Calculated properties

Li2Mg (Cmcm) | PBE | volume 20.5 A^3/atom
rhombohedral ordered Cd0.2Zn0.8S0.6Se0.4 (R3m) | optB88-vdW | computed minimum direct energy gap 1.306 eV
orthorhombic ZrMoH (Amm2) | PBEsol | average DOS within approximately ±0.2 eV of the Fermi level 0.601 states/eV per atom | Fermi-surface average of vF 5.079 10⁵ m/s
GaAlPBi (P1) | PBE+D3 (remark: doubtful: it includes the strain energy of another functional's geometry) | energy relative to the Pmm2 ordering 10.42 meV per atom
monoclinic ordered Sc0.5In0.5N (C2/m), -2.25% biaxial strain in the (001) plane, other dimensions held | PET-MAD-S 1.6 (machine-learned potential) (remark: without LO-TO splitting) | maximum zone-center phonon frequency (no LO-TO splitting) 647 cm⁻¹
fluorite-type scandium dihydride (Fm-3m), +2% biaxial strain in the (001) plane | PBEsol | lowest optical-branch frequency at the BZ center (negative for an imaginary mode) 987.6 cm⁻¹
Zn3GeO4 (R3m) | rVV10 | volume 12.9 A^3/atom
orthorhombic Mn2Fe3Pt3 (Pmm2) | LDA (remark: doubtful: it includes the strain energy of another functional's geometry) | formation enthalpy -0.08 eV per atom
tetragonal ZrRuNiSi2 (I-4m2) | PET-OMat-S (machine-learned potential) | formation enthalpy -0.77 eV per atom
SnSi3 (P3m1), +0.8% uniaxial strain along [11-20] | LDA | volume 23.0 A^3/atom
BiCl3, sheet, +1.6% uniaxial strain in its plane, at right angles to a shortest lattice vector | LDA | average electron effective mass 0.69 mₑ
monoclinic ordered In0.5Sc0.25Al0.25N (Pm), on the lattice of In2GaAlN4 | PBEsol | computed energy gap 1.09 eV
monoclinic ordered PtRuGe0.5Si1.5 (Pm) | WC (remark: doubtful) | average DOS within approximately ±0.2 eV of the Fermi level 0.122 states/eV per atom
Na4H3F (P4/mmm), +0.75% shear strain between [110] and [001] | BLYP+D3(BJ) | total energy per atom referenced to zero strain 0.058 meV per atom | tangential stress 0.204 GPa
orthorhombic HfZr2O6 (Immm), at 12 GPa | PBEsol | average electron effective mass 0.75 mₑ
monoclinic AlB2N3 (Cm), at 12 GPa | PBE+D2 | computed energy gap 2.89 eV
Ba2BiTaO6 (I4/m), +1.2% uniaxial strain along [001] | PET-OMAD-S (machine-learned potential) | volume 15.6 A^3/atom
tetragonal ordered Hf0.5Zr0.5C (P4/mmm), -4.5% uniaxial strain along [100] | PBE (remark: without LO-TO splitting) | maximum zone-center phonon frequency (no LO-TO splitting) 550 cm⁻¹
tetragonal tungsten digermanide (WGe2) (I4/mmm), +0.75% uniaxial strain along [001] | PBEsol | volume 15.0 A^3/atom
hexagonal AgIn (P-6m2), on the lattice of AgAl | AM05 | computed energy gap 0.00 eV
monoclinic HgAlGaS4 (P2), +3% shear strain between [010] and [100] | PBEsol | avg. NN distance rNN 2.307 Å | shortest center-to-vertex distance in the Hg coordination polyhedron 2.532 Å | longest Hg–neighbour distance in the first coordination sphere 2.551 Å
trigonal HfSnS4 (P-3m1), +0.5% uniaxial strain along [11-20] | PBE+D3(BJ) | a-axis length 3.638 Å | unit cell dimension c 11.58 Å | ρ 5.306 g cm⁻³ | avg. NN distance rNN 2.559 Å | shortest center-to-vertex distance in the S coordination polyhedron 2.546 Å | longest S–neighbour distance in the first coordination sphere 2.578 Å
rhombohedral gallium phosphide (GaP) (R-3m) | PBE | formation enthalpy -0.32 eV per atom; vs observed: GaP (F-43m): formation enthalpy = -103.8 kJ/mol (from red phosphorus)
orthorhombic Nb2TaGeO8 (Pmm2) | AM05 | average DOS within approximately ±0.4 eV of the Fermi level 0.356 states/eV per atom
WMoSe4 (P-6m2), +0.75% biaxial strain in the (0001) plane | GW (G₀W₀@PBE) | computed energy gap 1.16 eV; vs observed: Mo0.5W0.5Se2 (monolayer, P63/mmc): optical gap = 1.57 eV (monolayer, 300 K, photoluminescence)
tetragonal ordered BaHf0.5Zr0.5O3 (P4/mmm), at 6 GPa | PBEsol (remark: without LO-TO splitting) | maximum zone-center phonon frequency (no LO-TO splitting) 777 cm⁻¹
monoclinic antimony selenide (Sb2Se3) (C2/m) | PET-OMat-S+D3(BJ) (machine-learned potential) | formation enthalpy -0.24 eV per atom; vs observed: Sb2Se3 (Pnma): formation enthalpy = -128 kJ/mol (at 298.15 K, by direct synthesis calorimetry)
orthorhombic In2GaBi3 (Imm2) | PET-MAD-S 1.6 (machine-learned potential) (remark: without LO-TO splitting) | maximum zone-center phonon frequency (no LO-TO splitting) 174 cm⁻¹
trigonal Ge2SbAlTe5 (P3m1), at 6 GPa | rVV10 | volumetric change -10.50 %
orthorhombic ZnPtO3 (Cmcm), at 4 GPa | PBE (remark: doubtful) | hole effective mass (harmonic mean over directions) 1.455 mₑ
rhombohedral CuNiSeTe (R3m), at 12 GPa | r2SCAN | average DOS within approximately ±0.2 eV of the Fermi level 0.521 states/eV per atom | Fermi-surface average of vF 5.912 10⁵ m/s
rhombohedral LiRuF6 (R-3) | PBE | magnetic moment 0.38 μ_B/atom